| compound | space group | system | method | remark | result | expt. |
|---|---|---|---|---|---|---|
| Au₂PdTi | Pmmn | - | r²SCAN | - | λ_ep 0.248; electron mean free path (EMFP) at 300 K 7.528 nm | - |
| AlCa₂Zn₃ | Cm | - | r²SCAN | - | λ_ep 0.322; electron mean free path (EMFP) at 300 K 9.548 nm | - |
| Hf3TiC4 | Cmmm | - | r²SCAN | - | λ_ep 0.212; electron mean free path (EMFP) at 300 K 20.36 nm | - |
| AlMo₂Nb | Ama2 | - | r²SCAN | - | λ_ep 0.642; electron mean free path (EMFP) at 300 K 2.345 nm | - |
| CHf₂N₃Nb₂ | Pmmm | - | r²SCAN | - | λ_ep 1.153; electron mean free path (EMFP) at 300 K 2.716 nm | - |
| AuZn | P2₁3 | - | r²SCAN | - | λ_ep 0.469; electron mean free path (EMFP) at 300 K 9.780 nm | - |
| RhRu₇ | Cmm2 | - | r²SCAN | - | λ_ep 0.472; electron mean free path (EMFP) at 300 K 6.647 nm | - |
| rhodium monophosphide | Cmcm | - | r²SCAN | - | λ_ep 0.568; electron mean free path (EMFP) at 300 K 5.170 nm | - |
| MgPt2Si2 | C2/m | - | r²SCAN | - | λ_ep 0.433; electron mean free path (EMFP) at 300 K 8.068 nm | - |
| Mo₅NbZr₂ | C2/m | with the lattice vectors of Ti₂NbMo₅ | GGA-PBEsol | - | λ_ep 0.483; electron mean free path (EMFP) at 300 K 8.950 nm | - |
| AuGeSc | P6₃mc | under uniaxial strain of -0.5% in the [112̄0] direction | GGA-PBEsol | doubtful | λ_ep 0.297; electron mean free path (EMFP) at 300 K 53.00 nm | - |
| C₂N₂NbZr₃ | Cmmm | with the lattice vectors of HfZr₃C₂N₂ | r²SCAN | - | λ_ep 0.760; electron mean free path (EMFP) at 300 K 4.142 nm | - |
| ruthenium dioxide | P4₂/mnm | under uniaxial strain of +0.5% in the [100] direction | GGA-PBEsol | - | λ_ep 0.916; electron mean free path (EMFP) at 300 K 4.346 nm | - |
| CoPtSi₂ | Pmn2₁ | - | r²SCAN | - | λ_ep 0.260; electron mean free path (EMFP) at 300 K 10.22 nm | - |
| YPd2Sn | Fm-3m | at 2.5 GPa | r²SCAN | doubtful | λ_ep 1.746 | YPd2Sn (Fm-3m) at ambient pressure: electron–phonon coupling constant 0.7 (polycrystal, by McMillan's formula, inverted McMillan formula from Tc and the Debye temperature) |
| W2Ru3Al3 | Amm2 | - | r²SCAN | doubtful | λ_ep 0.372; electron mean free path (EMFP) at 300 K 3.563 nm | - |
| CN₃Ta₃Ti | Pm | - | r²SCAN | - | λ_ep 0.724; electron mean free path (EMFP) at 300 K 3.253 nm | - |
| NbRu₂Zr | Fm3̄m | - | r²SCAN | doubtful: two programs disagree under PBEsol | λ_ep 0.776 | - |
| GaLi₂Pd | F4̄3m | - | GGA-PBEsol | - | λ_ep 0.405; electron mean free path (EMFP) at 300 K 10.19 nm | - |
| Heusler Cu₂GaSc | - | - | r²SCAN | - | λ_ep 0.358; electron mean free path (EMFP) at 300 K 8.047 nm | - |
| Y2Ir2In | Immm | - | r²SCAN | - | λ_ep 0.698; electron mean free path (EMFP) at 300 K 3.613 nm | - |
| CCdZr₃ | Pm3̄m | with the lattice vectors of Zr₃InC | r²SCAN | - | λ_ep 0.359; electron mean free path (EMFP) at 300 K 5.017 nm | - |
| InSnY₂ | Amm2 | - | r²SCAN | - | λ_ep 0.378; electron mean free path (EMFP) at 300 K 5.828 nm | - |
| HfN₄NbZr₂ | Pmm2 | - | r²SCAN | - | λ_ep 0.605; electron mean free path (EMFP) at 300 K 4.323 nm | - |
| rock-salt indium phosphide | - | - | GGA-PBEsol | doubtful | λ_ep 0.852 | - |
| AlGaSc | Cmcm | with the lattice vectors of ScAlSi | r²SCAN | - | λ_ep 0.339; electron mean free path (EMFP) at 300 K 7.309 nm | - |
| As₂MoTa | Imm2 | -2% equibiaxial strain in (100) | GGA-PBEsol | - | λ_ep 0.333; electron mean free path (EMFP) at 300 K 7.598 nm | - |
| GaNbTi₂ | Fm3̄m | - | r²SCAN | - | λ_ep 0.456; electron mean free path (EMFP) at 300 K 4.014 nm | - |
| Sr2ZnSi | Amm2 | - | GGA-PBEsol | doubtful | λ_ep 0.374; electron mean free path (EMFP) at 300 K 3.487 nm | - |
| TaTi2W2Mo | Amm2 | - | r²SCAN | - | λ_ep 0.714; electron mean free path (EMFP) at 300 K 4.402 nm | - |
| VW₃ | Immm | - | r²SCAN | - | λ_ep 0.175; electron mean free path (EMFP) at 300 K 24.22 nm | - |
| TaWB | Cmcm | - | r²SCAN | - | λ_ep 0.296; electron mean free path (EMFP) at 300 K 14.02 nm | - |